ordered Hf₀.₂₅Ti₀.₇₅O₂ in Immm, uniaxially strained by -1% along [010] by GFN1-xTB (tight binding) -> volume 9.6 Å³/atom
Hg₈Se₂Te₃S₃ in Pm by Stillinger-Weber (force field) -> volume 28.8 Å³/atom
Zr₂HfSiO₈ in P4̄m2 by MACE-MPA-0+D3(BJ) (machine-learned potential) -> volume 10.9 Å³/atom
ordered ZnS₀.₅Se₀.₅ in P4̄m2, uniaxially strained by -1% along [100] by SevenNet-l3i5 (machine-learned potential) -> volume 21.8 Å³/atom
ordered Ga₀.₅In₁.₅O₃ in Cm, +2.4% (001) biaxial strain by DFT-PBE -> volume 13.7 Å³/atom
fluorite-type CoSi₂ in Fm3̄m, uniaxially strained by +1% along [111] by DFT-PBE -> volume 12.9 Å³/atom; vs measured: unstrained CoSi2 (Fm-3m): volume = 12.87 Å³/atom (diffraction)
rock salt CoO in Fm3̄m by RPBE (remark: not the ground state) -> volume 10.0 Å³/atom; vs measured: volume = 9.71 Å³/atom (diffraction)
KGdCo2O6 in P4/mmm by MACE-MPA-0 (machine-learned potential) -> volume 11.1 Å³/atom
MoCr₂O₉ in P3̄m1 by PET-OMat-S (machine-learned potential) -> volume 13.1 Å³/atom
RuNi2Al in Fm-3m by DFT (LDA) -> volume 11.7 Å³/atom
Al₂NiRu in P4/mmm, +3% (001) biaxial strain by DFT-PBEsol -> volume 13.0 Å³/atom
Ga₄P₂SbAs in Cm by DFT-PBEsol -> volume 22.7 Å³/atom